Computed values

compound & symmetry & case & expt. & theory & computed band gap [eV] \\
\hline
PSb2Y3 & Fmmm & - & - & hybrid DFT (HSE06) & 0.00 \\
Fe3La2 & P-3m1 & (10-10) face, 10.5-Å-thick slab & - & DFT (r2SCAN) & 0.00 \\
CoTi & Cmcm & (001) face, 6.0-Å-thick slab & bulk CoTi (Pm-3m): band gap = 0 eV (a metal, no gap) & HSE12 & 0.00 \\
Fe3Mn & P63/mmc & (0001) face, 9.7-Å-thick slab & - & hybrid DFT (HSE06) & 0.00 \\
Ge2NbTaY & F222 & - & - & DFT (LDA) & 0.00 \\
YHfCu4 & P4/mmm & - & - & hybrid DFT (HSE06) & 0.00 \\
MgRh2W & P4/mmm & (110) face, 10.1-Å-thick slab & - & HISS & 0.00 \\
Cd2SSe2Zn & P3m1 & - & - & r²SCAN+D4 & 1.28 \\
AsAuC2Mn4 & P-6m2 & (11-20) face, 5.9-Å-thick slab & - & hybrid DFT (HSE06) & 0.00 \\
CdCl2 & R-3m & sheet, 2 layers & bulk CdCl2 (R-3m): band gap = 6.4 eV (single crystal, near-normal-incidence reflectance) & r²SCAN+D3(BJ) & 4.46 \\
Ni2RuW & I-4m2 & (100) face, 7.4-Å-thick slab & - & HSE03 & 0.00 \\
InPd3 & Pm-3m & (311) face, 6.0-Å-thick slab & - & hybrid DFT (HSE06) & 0.00 \\